First-principles data

[PBEsol] Ag5PS4Cl2 (Amm2, No. 38), +1% strain applied along the [001] axis: lattice constant a = 7.280 Å, lattice constant b = 11.07 Å, lattice constant c = 6.130 Å, density = 5.174 g/cm³, mean distance to the nearest neighbour = 2.320 Å, shortest distance from Ag to its first shell of neighbours = 2.459 Å; vs experiment: Ag5PS4Cl2 (Amm2): a = 7.409, b = 11.143, c = 6.258 Å (diffraction, on the paper's own axes)
[PBE] Hf2ZrS5Se, sheet: lattice constant a = 3.679 Å, lattice constant b = 19.09 Å, mean distance to the nearest neighbour = 2.564 Å, height between the outermost atoms = 3.099 Å
[PBE] NbMo (Cmmm, No. 65): lattice constant a = 3.226 Å, lattice constant b = 4.594 Å, lattice constant c = 4.523 Å, density = 9.355 g/cm³, mean distance to the nearest neighbour = 2.778 Å
[PBE+U] SrDyMn4O7 (C2, No. 5): lattice constant a = 8.936 Å, lattice constant b = 9.297 Å, lattice constant c = 6.312 Å, β of the conventional cell = 134.9 °
[PBEsol] CoNi3Si8 (Cmmm): lattice constant a = 7.570 Å, lattice constant b = 10.70 Å, lattice constant c = 3.789 Å, density = 4.976 g/cm³, mean distance to the nearest neighbour = 2.301 Å, shortest distance from Ni to its first shell of neighbours = 2.312 Å
[PBEsol] ordered Sn0.5Si0.5Se2 (C2, No. 5), -1.5% biaxial strain parallel to (010): lattice constant a = 5.694 Å, lattice constant b = 11.89 Å, lattice constant c = 10.68 Å, density = 4.273 g/cm³, mean distance to the nearest neighbour = 2.352 Å, shortest distance from Si to its first shell of neighbours = 2.265 Å
[PBEsol] MnFePd3Ni3 (Pmm2, No. 25), +0.8% strain applied along the [001] axis: lattice constant a = 3.685 Å, lattice constant b = 3.714 Å, lattice constant c = 7.337 Å, density = 10.02 g/cm³, mean distance to the nearest neighbour = 2.569 Å, shortest distance from Pd to its first shell of neighbours = 2.551 Å
[PBE] RuNiGe2 (P21, No. 4), -3% biaxial strain parallel to (010): lattice constant a = 4.613 Å, lattice constant b = 5.043 Å, lattice constant c = 4.667 Å, density = 9.329 g/cm³, mean distance to the nearest neighbour = 2.412 Å, shortest distance from Ru to its first shell of neighbours = 2.428 Å
[r²SCAN] Ta2NbCN2 (Pm, No. 6), +2.25% strain applied along the [010] axis: lattice constant a = 5.187 Å, lattice constant b = 2.993 Å, lattice constant c = 5.267 Å, density = 11.54 g/cm³, mean distance to the nearest neighbour = 2.093 Å, shortest distance from N to its first shell of neighbours = 2.028 Å
[PBEsol] Ga3Al3N3As2P (P31m, No. 157): lattice constant a = 6.138 Å, lattice constant c = 5.924 Å, density = 4.407 g/cm³, mean distance to the nearest neighbour = 2.051 Å, shortest distance from As to its first shell of neighbours = 2.346 Å, longest distance from As to its first shell of neighbours = 2.428 Å
[r²SCAN] ZrTaNb2N4 (P-6m2, No. 187), +3% strain applied along the [0001] axis: lattice constant a = 2.992 Å, lattice constant c = 11.52 Å, density = 9.560 g/cm³, mean distance to the nearest neighbour = 2.225 Å, shortest distance from Ta to its first shell of neighbours = 2.235 Å, longest distance from Ta to its first shell of neighbours = 2.235 Å
[PBEsol] TaTiN2 (P-6): lattice constant a = 5.112 Å, lattice constant c = 5.674 Å, density = 9.964 g/cm³, mean distance to the nearest neighbour = 2.053 Å
[PBE] MgZn2O3 (Cm), +1.6% uniaxial strain along [100]: lattice constant a = 12.13 Å, lattice constant b = 3.284 Å, lattice constant c = 7.712 Å, density = 4.538 g/cm³, mean distance to the nearest neighbour = 1.995 Å, shortest distance from Mg to its first shell of neighbours = 1.979 Å
[PBE+D3(BJ)] In2TeSe (Cm), -1.2% biaxial strain in the (001) plane: lattice constant a = 21.42 Å, lattice constant b = 4.135 Å, lattice constant c = 8.937 Å, density = 5.678 g/cm³, mean distance to the nearest neighbour = 2.719 Å, shortest distance from In to its first shell of neighbours = 2.660 Å
[PBE] ZrNbN2 (P4/mmm, No. 123), -1% strain applied along the [110] axis: lattice constant a = 3.174 Å, lattice constant c = 4.518 Å, density = 7.742 g/cm³, mean distance to the nearest neighbour = 2.231 Å, shortest distance from Zr to its first shell of neighbours = 2.231 Å, longest distance from Zr to its first shell of neighbours = 2.259 Å
[r²SCAN] cobalt (Co) (Fm-3m, No. 225), NM calculation: lattice constant a = 3.412 Å, density = 9.856 g/cm³, mean distance to the nearest neighbour = 2.413 Å; vs experiment: Co (fcc, Fm-3m): a = 3.552 Å (298 K, metastable phase), density = 8.8 g/cm³ (298 K)
[PBEsol] rutile-type ruthenium dioxide: lattice constant a = 4.466 Å, lattice constant c = 3.094 Å, density = 7.160 g/cm³, mean distance to the nearest neighbour = 1.933 Å, shortest distance from Ru to its first shell of neighbours = 1.933 Å, longest distance from Ru to its first shell of neighbours = 1.973 Å; vs experiment: a = 4.51, c = 3.11 Å (tetragonal), density = 7.05 g/cm³
[r2SCAN+D3(BJ)] HfNbSe4 (P2/m, No. 10), P = 2 GPa: lattice constant a = 6.018 Å, lattice constant b = 3.568 Å, lattice constant c = 6.208 Å, density = 7.317 g/cm³, mean distance to the nearest neighbour = 2.606 Å, shortest distance from Se to its first shell of neighbours = 2.598 Å
[PBEsol] TiCoCuAl (P4mm): lattice constant a = 2.806 Å, lattice constant c = 6.428 Å, density = 6.474 g/cm³, mean distance to the nearest neighbour = 2.495 Å, shortest distance from Cu to its first shell of neighbours = 2.530 Å, longest distance from Cu to its first shell of neighbours = 3.042 Å
[PBE] RbYCr2O6 (P4/mmm, No. 123): lattice constant a = 3.896 Å, lattice constant c = 7.424 Å, density = 5.516 g/cm³, mean distance to the nearest neighbour = 2.055 Å, shortest distance from O to its first shell of neighbours = 1.850 Å, longest distance from O to its first shell of neighbours = 1.966 Å
[PBEsol] cubic calcium titanate, P = 1.5 GPa: lattice constant a = 3.839 Å, density = 3.990 g/cm³, mean distance to the nearest neighbour = 2.078 Å, shortest distance from Ti to its first shell of neighbours = 1.919 Å, longest distance from Ti to its first shell of neighbours = 1.919 Å, change in volume = -0.767 %; vs experiment: CaTiO3 (cubic perovskite, Pm-3m) at ambient pressure: a = 3.897 Å (high-temperature phase, above 1634 K); CaTiO3 (orthorhombic, Pnma) at ambient pressure: density = 4.1 g/cm³
[rev-vdW-DF2] Ge4SSe2Te (Pm, No. 6): lattice constant a = 4.477 Å, lattice constant b = 3.917 Å, lattice constant c = 10.99 Å, density = 5.239 g/cm³, mean distance to the nearest neighbour = 2.563 Å, β of the conventional cell = 90.69 °
[PBE] cubic barium zirconate, P = 3 GPa: lattice constant a = 4.209 Å, density = 6.159 g/cm³, mean distance to the nearest neighbour = 2.279 Å, shortest distance from Ba to its first shell of neighbours = 2.976 Å, longest distance from Ba to its first shell of neighbours = 2.976 Å, change in volume = -1.904 %; vs experiment: BaZrO3 (Pm-3m) at ambient pressure: density = 6.26 g/cm³ (pycnometry); BaZrO3 (cubic perovskite, Pm-3m) at ambient pressure: a = 4.192 Å (powder, 300 K, X-ray diffraction)
[PBE+U] Mn2FeAs2O8 (P21/c): lattice constant a = 5.512 Å, lattice constant b = 8.757 Å, lattice constant c = 9.421 Å, β of the conventional cell = 120.9 °